PET-OMAD-S (machine-learned potential) gives Sc2Te3 (Fddd, orthorhombic) (P = 0.5 GPa) a volume of 28.2 Å³ per atom. As measured, Sc2Te3 (Fddd) at ambient pressure has a volume of 29.41 Å³/atom (298 K, diffraction).

SevenNet-l3i5 (machine-learned potential) gives BBe2H2KO3 (R32, rhombohedral) (remark: doubtful: it relaxed to a cell whose proportions differ from the given one's by over 8%) a volume of 12.3 Å³ per atom.

PET-OMat-S (machine-learned potential) gives MoP2 (C2/m, monoclinic) (-2.4% uniaxial strain parallel to [001]) a volume of 14.6 Å³ per atom.

r²SCAN gives Mo2Ni2W (I4mm, tetragonal) a volume of 13.6 Å³ per atom.

r²SCAN+rVV10 predicts that MnN2Se2 (P-3m1, trigonal) has a volume of 21.5 Å³ per atom.

GGA-PBEsol gives ordered W1.5Mo0.5Si (Fmm2, orthorhombic) a volume of 14.3 Å³ per atom.

MACE-MPA-0 (machine-learned potential) predicts that Cs2O2Sn (P-1, triclinic) has a volume of 29.6 Å³ per atom.

HSE gives AlLaPd (C2/m, monoclinic) a volume of 23.2 Å³ per atom.

r²SCAN predicts that Al3Hf2Zr2 (P6/mmm, hexagonal) has a volume of 19.4 Å³ per atom.

PET-OMat-S (machine-learned potential) gives CoNiAgAl3 (I4/mmm) a volume of 13.4 Å³ per atom.

GGA-PBEsol gives ScPd2Ga4 (R-3m) a volume of 16.4 Å³ per atom.

SevenNet-l3i5 (machine-learned potential) predicts that AlCo7 (Fm-3m, cubic) (biaxially strained by +1.6% in the (001) plane) has a volume of 11.1 Å³ per atom.

PET-OMat-S (machine-learned potential) gives Ta (Im-3m) a volume of 18.2 Å³ per atom. As measured, Ta (Im-3m) has a volume of 18.01 Å³/atom (diffraction).

r²SCAN+rVV10 predicts that ordered NbS0.5Se0.5Te (P3m1, trigonal) (biaxially strained by +1% in the (0001) plane) has a volume of 24.7 Å³ per atom.

GGA-PBEsol predicts that Mg4HgS5 (R-3m) has a volume of 18.1 Å³ per atom.

mBEEF gives CoSiTa (Pnma, orthorhombic) a volume of 12.7 Å³ per atom.